{"formula": "wurtzite CdS", "sg": "P63mc", "case": "+2% biaxial strain in the (10-10) plane", "xc": "vdW-DF-cx", "softest optical mode frequency at q = 0 (negative if unstable) [cm-1]": 37.68}
{"formula": "rock-salt manganese(II) oxide", "sg": "No. 225", "xc": "DFT (PBEsol)", "remark": "not the ground state; without LO-TO splitting", "highest Γ-point phonon frequency [cm-1]": 355, "expt.": "highest zone-centre phonon = 293.6 cm⁻¹ (rhombohedrally distorted rock salt, type-II antiferromagnetic, single crystal, 4.3 K, inelastic neutron scattering)"}
{"formula": "cubic GeTe", "sg": "Fm-3m", "xc": "DFT (PBEsol)", "mean atomic volume [Å3/atom]": 26, "expt.": "volume = 26.81 Å³/atom (diffraction)"}
{"formula": "AlTaS4", "sg": "No. 109", "xc": "DFT (PBEsol)", "mean atomic volume [Å3/atom]": 19}
{"formula": "tiemannite (mercury selenide)", "case": "(001) biaxial strain, ε = -1.2%", "xc": "Stillinger-Weber (force field)", "remark": "without LO-TO splitting", "highest Γ-point phonon frequency [cm-1]": 219, "expt.": "unstrained HgSe (F-43m): highest zone-centre phonon = 133 cm⁻¹ (90 K, Raman scattering)"}
{"formula": "Fe3PdB2", "sg": "No. 42", "xc": "PET-OMat-S (machine-learned potential)", "remark": "without LO-TO splitting", "highest Γ-point phonon frequency [cm-1]": 479}
{"formula": "Ti12Zn2TlSn", "sg": "No. 187", "xc": "MACE-MPA-0 (machine-learned potential)", "C44 [GPa]": 42.45}
{"formula": "Ag3Zn", "sg": "No. 221", "case": "with the lattice vectors of Hg3Zn", "xc": "TPSS", "electronic DOS in a window of about ±0.2 eV centered on the Fermi energy [states/eV per atom]": 0.353}